First-principles data

GGA-PBEsol run on rock-salt SnTe finished: mean atomic volume = 31.1 Å³/atom [observed: volume 31.11 Å³/atom (diffraction)]